1. germanium: evGW0@r2SCAN (remark: doubtful: the k-points may have missed a band edge, or a crossing of bands) calculated maximum bandgap in the neighbourhood of the Fermi energy 0.931 eV, calculated energy separation between the highest filled and lowest empty states 0.931 eV
2. orthorhombic Al3In2As3Sb2 in Imm2, #44, Sn atom occupying a Sb lattice site (next to 4 Al), on 1 of 10 sublattice sites: HSE06 calculated maximum bandgap in the neighbourhood of the Fermi energy 0.877 eV, calculated energy separation between the highest filled and lowest empty states 0.000 eV
3. monoclinic Zn3K2O4 in C2/c, #15, neutral O-site vacancy (site 1 of 2), supercell of 36 atoms: r2SCAN0 calculated maximum bandgap in the neighbourhood of the Fermi energy 3.607 eV, calculated energy separation between the highest filled and lowest empty states 3.607 eV
4. rock-salt aluminum nitride: HSE06 calculated maximum bandgap in the neighbourhood of the Fermi energy 6.082 eV, calculated energy separation between the highest filled and lowest empty states 6.082 eV; vs observed: AlN (phase not stated): band gap 6.2 eV (extrapolated to 0 K, Varshni fit)
5. tetragonal TiCs2Br5I in I4mm, #107, neutral Ti-site vacancy, supercell of 36 atoms: r²SCAN calculated maximum bandgap in the neighbourhood of the Fermi energy 1.034 eV, calculated energy separation between the highest filled and lowest empty states 1.034 eV
6. monoclinic manganese tetrachloride in P2/c, #13, neutral Cl self-interstitial, supercell of 30 atoms: LDA (remark: doubtful) calculated maximum bandgap in the neighbourhood of the Fermi energy 0.416 eV
7. ThTl2F6 in P-62m, neutral Tl interstitial, 27-atom cell: HSE06 (remark: doubtful: the cell, or its vacuum, may be too small for this result) calculated maximum bandgap in the neighbourhood of the Fermi energy 1.627 eV
8. RbK2LaI6 in R3, neutral La-on-K antisite (site 1 of 2), 30-atom cell: PBE0 calculated maximum bandgap in the neighbourhood of the Fermi energy 3.619 eV, calculated energy separation between the highest filled and lowest empty states 1.596 eV
9. monoclinic Bi3SbSe3 in P21/m, #11: DSH calculated maximum bandgap in the neighbourhood of the Fermi energy 0.616 eV, calculated energy separation between the highest filled and lowest empty states 0.616 eV
10. Ag2ZnSiO4 in Pc: r2SCAN+D3(BJ) calculated maximum bandgap in the neighbourhood of the Fermi energy 1.061 eV, calculated energy separation between the highest filled and lowest empty states 1.061 eV
11. InGa4As5 in Cm, Si substituting for As (site 4 of 5), 1 in 15: r2SCAN+D3(BJ)-ATM calculated maximum bandgap in the neighbourhood of the Fermi energy 0.838 eV, calculated energy separation between the highest filled and lowest empty states 0.000 eV; vs observed: Ga0.8In0.2As (alloy, F-43m): band gap 1.13 eV (film, 300 K, direct; epitaxial single crystal on (100) GaAs, n = 1e17-1e18 cm-3, electroreflectance)
12. CaGa4O7 in C2/c, Pd substituting for Ga (site 1 of 2), 6.25% Pd: HSE06 calculated maximum bandgap in the neighbourhood of the Fermi energy 2.615 eV, calculated energy separation between the highest filled and lowest empty states 2.615 eV, net μ_spin per cell 1 μ_B, maximum local spin moment 0.541 μ_B
13. AcScO3 in Imma, neutral O vacancy (4-fold site), 30-atom cell: TM calculated maximum bandgap in the neighbourhood of the Fermi energy 2.584 eV, calculated energy separation between the highest filled and lowest empty states 1.206 eV
14. monoclinic InSc3Y4N8 in P2/m, #10, neutral Sc-site vacancy (site 1 of 2), supercell of 32 atoms: BEEF-vdW (remark: doubtful: the moment doesn't fit the electron count, so bands are partly filled on this k-mesh) calculated maximum bandgap in the neighbourhood of the Fermi energy 0.689 eV, calculated energy separation between the highest filled and lowest empty states 0.000 eV
15. tetragonal GaInCuAgSe4 in I-4, #82, Zn atom occupying an In lattice site, on 1 of 4 sublattice sites: HSE06 calculated maximum bandgap in the neighbourhood of the Fermi energy 1.101 eV, calculated energy separation between the highest filled and lowest empty states 0.000 eV
16. monoclinic InYBa2Se5 in P21, #4, Te atom occupying a Se lattice site (next to 1 Y), on 1 of 20 sublattice sites: HISS calculated maximum bandgap in the neighbourhood of the Fermi energy 2.203 eV, calculated energy separation between the highest filled and lowest empty states 2.203 eV; vs observed: undoped InYBa2Se5 (Cmc21): band gap 2.31 eV (powder, diffuse reflectance)
17. tetragonal Mg2KRbH6 in P4/mmm, #123: GW (G₀W₀@HSE06) calculated maximum bandgap in the neighbourhood of the Fermi energy 4.985 eV, calculated energy separation between the highest filled and lowest empty states 4.985 eV
18. α-cristobalite beryllium fluoride, Cl atom occupying a F lattice site, on 1 of 16 sublattice sites: r²SCAN calculated maximum bandgap in the neighbourhood of the Fermi energy 7.253 eV, calculated energy separation between the highest filled and lowest empty states 7.253 eV
19. layered hexagonal MoMgN2, Ge atom occupying a Mo lattice site, 5.56% Ge doping: r²SCAN calculated maximum bandgap in the neighbourhood of the Fermi energy 0.861 eV, calculated energy separation between the highest filled and lowest empty states 0.000 eV
20. orthorhombic BiCd2AsO6 in Cmc21, #36, neutral Cd self-interstitial, supercell of 40 atoms: r2SCAN50 (remark: doubtful) calculated maximum bandgap in the neighbourhood of the Fermi energy 3.588 eV
21. LiBa2AlS4 in P21/m: HSE06 calculated maximum bandgap in the neighbourhood of the Fermi energy 3.217 eV, calculated energy separation between the highest filled and lowest empty states 3.217 eV
22. orthorhombic Zn4Mg3O7 in Imm2, #44, Ca atom occupying a Mg lattice site (site 2 of 2), on 1 of 6 sublattice sites: PBEsol calculated maximum bandgap in the neighbourhood of the Fermi energy 1.606 eV, calculated energy separation between the highest filled and lowest empty states 1.606 eV
23. rhombohedral ZnMg7O8 in R-3m, #166: PBE0 calculated maximum bandgap in the neighbourhood of the Fermi energy 6.183 eV, calculated energy separation between the highest filled and lowest empty states 6.183 eV
24. TlSe-type thallium indium ditelluride: MS2 calculated maximum bandgap in the neighbourhood of the Fermi energy 0.727 eV, calculated energy separation between the highest filled and lowest empty states 0.727 eV; vs observed: band gap 0.86 eV (indirect)